DFT results

When tetragonal Cu2CdCl4 (copper cadmium chloride) [P-42m] is calculated with r²SCAN, the average electron effective mass is 0.35 m_e. When trigonal ordered Mg0.25Zn0.75Se [P3m1] is calculated with r²SCAN, the calculated VBM–CBM gap is 2.1 eV. We ran PBEsol on cubic MgLu3O (magnesium lutetium oxide) [Pm-3m] and found that its bulk modulus B is 81 GPa. When triclinic intermetallic HfTaRh2 [P-1] is calculated with WC, the N(E) within ~0.4 eV of EF is 0.670 states/eV per atom. We ran HISS on tetragonal YNbSi (yttrium niobium silicide) [P4/nmm] and found that its lowest optical phonon frequency at Γ (imaginary shown as negative) is 130.4 cm^-1. When tetragonal intermetallic Ni2AuZn3 [P4/mmm] is calculated with MACE-MPA-0 (machine-learned potential) (remark: doubtful: it relaxed to a cell whose proportions differ from the given one's by over 8%), the C44 is 64.73 GPa, the Hill-averaged Poisson ratio is 0.374, the vL (polycrystal) is 4.070 km/s, the S-wave velocity of the polycrystalline material is 1.823 km/s and the ΘD (elastic) is 257.3 K. When rhombohedral Li1 Nb1 O6 Se1 [R3] is calculated with DD-RSH-CAM, the calculated VBM–CBM gap is 4.0 eV. When orthorhombic Be3 Mg1 Se3 Te1 [Pmm2] is calculated with TPSSh, the calculated direct band gap is 2.791 eV. When rhombohedral AlRhF6 (aluminum rhodium fluoride) [R-3] is calculated with PET-OMAD-S (machine-learned potential), the bulk modulus B is 51 GPa. When orthorhombic TiMnSn2O8 (titanium manganese tin oxide) [Immm] is calculated with PET-OMat-S (machine-learned potential), the lowest optical phonon frequency at Γ (imaginary shown as negative) is 94.12 cm^-1. When trigonal InAl2N3 (indium aluminum nitride) [P-3m1] (+3% axial strain in the [1-100] direction) is calculated with PBEsol, the calculated direct band gap is 2.634 eV. When trigonal Ta2NbMoP4 (tantalum niobium molybdenum phosphide) [P3m1] is calculated with HSE06, the calculated VBM–CBM gap is 0.0 eV. When CaMgSe2 [P4/mmm] is calculated with PBEsol, the static relative permittivity is 23. When ScIrSn [F-43m] is calculated with LDA, the bulk modulus B is 137 GPa. We ran HSE03 on RuCuAl6 [Fm-3m] (remark: without LO-TO splitting) and found that its highest phonon wavenumber at q = 0 (without LO–TO splitting) is 376 cm^-1. We ran PET-OMat-S (machine-learned potential) on AgNi2Au2Sn [Imm2] and found that its V/N is 17 Å³ per atom. When trigonal C1 Mo2 [P-3m1] is calculated with PET-OMAD-S (machine-learned potential), the lowest optical phonon frequency at Γ (imaginary shown as negative) is 169.3 cm^-1. We ran MACE-MPA-0 (machine-learned potential) on Mg3BN3 [P4/mmm] and found that its Hill shear modulus is 50.20 GPa, its modulus of elasticity (Hill average) is 127.3 GPa, its C11 is 225.4 GPa, its C12 is -4.16 GPa, its C13 is 47.09 GPa and its C33 is 195.4 GPa. When orthorhombic CoMn3B2 (cobalt manganese boride) [Fmm2] is calculated with r²SCAN, the formation energy is -0.2 eV/atom. We ran r²SCAN on Cu2SiO3 [Cmc21] (remark: doubtful) and found that its S-wave velocity of the polycrystalline material is 2.280 km/s and its ΘD (elastic) is 324.8 K. We ran HSE06+D3(BJ) on orthorhombic C1 N1 Na1 O1 [Cmcm] and found that its calculated VBM–CBM gap is 6.2 eV. When zinc blende HgS (+2% equibiaxial strain in (001)) is calculated with PET-OMAD-S+D3(BJ) (machine-learned potential), the V/N is 25 Å³ per atom. Measurements on unstrained HgS (F-43m) find a volume of 25.05 Å³/atom (diffraction). When tetragonal Cl1 Co1 Cs2 F5 [I4mm] is calculated with HSE06 (remark: doubtful: the cells may be in different spin or electronic states, so their differences needn't come from the stated change), the calculated VBM–CBM gap is 2.9 eV. We ran MS0 on SrCaYAgSe4 [P2/m] and found that its formation energy is -1.7 eV/atom.